Calculated properties

When the (210) surface of TiPtSi (Pnma) is calculated with DFT-r2SCAN, the electron work function is 4.63 eV. We ran DFT-r2SCAN on Ba3O2 (No. 109) and found that its V/N is 37.2 Å^3/atom. We ran r²SCAN+rVV10, Reuss's bound at 300 K on Ca5Al2Bi6 (No. 55) and found that its Reuss-averaged bulk modulus BR at 300 K (r2SCAN+vdW) is 36.1 GPa. When TiP-type ZrAs is calculated with DFT-PBEsol, the room-temperature resistivity is 30.8 μΩ cm. Experiment gives it a resistivity of 393 μΩ cm (powder, 300 K, four-lead).